Calculated properties

MS2 predicts that BaSn5 [P6/mmm] has an enthalpy of formation of -0.35 eV atom⁻¹. GGA-PBE gives CoGa2O4 [Imma] an enthalpy of formation of -1.48 eV atom⁻¹. BLYP gives RbBO2 [R-3c] an enthalpy of formation of -2.39 eV atom⁻¹. In experiments on it, the formation enthalpy is -971 kJ/mol (298 K). revPBE+D3 predicts that MgO has an enthalpy of formation of -2.80 eV atom⁻¹. As measured, it has a formation enthalpy of -601.6 kJ/mol (298 K, microcrystal). optB88-vdW predicts that post-perovskite CaPtO3 has an enthalpy of formation of -1.86 eV atom⁻¹. B3LYP predicts that Zr2Ga [I4/mcm] has an enthalpy of formation of -0.45 eV atom⁻¹. In experiments on it, the formation enthalpy is -160.2 kJ/mol (powder, high-temperature direct synthesis calorimetry). r²SCAN gives NdFeO3 [Pnma] an enthalpy of formation of -2.75 eV atom⁻¹. Measurements on it find a formation enthalpy of -1362 kJ/mol (298.15 K). optB86b-vdW predicts that zinc-blende CdS [F-43m] has an enthalpy of formation of -0.65 eV atom⁻¹. As measured, CdS (F-43m) has a formation enthalpy of -148 kJ/mol (give or take 0.022, at 298 K, by oxide melt solution calorimetry). RPBE predicts that rutile-type CrO2 has an enthalpy of formation of -1.74 eV atom⁻¹. When it is measured, the formation enthalpy is -590 kJ/mol (298 K). HSE predicts that rutile GeO2 [P4_2/mnm] has an enthalpy of formation of -1.70 eV atom⁻¹. Experimentally, GeO2 (P42/mnm) has a formation enthalpy of -580.1 kJ/mol (298.15 K). revTPSS gives rutile CoF2 an enthalpy of formation of -1.75 eV atom⁻¹. Experimentally, it has a formation enthalpy of -2.391 eV/atom (single crystal, 298 K). revPBE predicts that PbCl2-type ThS2 [Pnma] has an enthalpy of formation of -1.92 eV atom⁻¹. In experiments on ThS2 (Pnma), the formation enthalpy is -627.6 kJ/mol (orthorhombic, 298 K).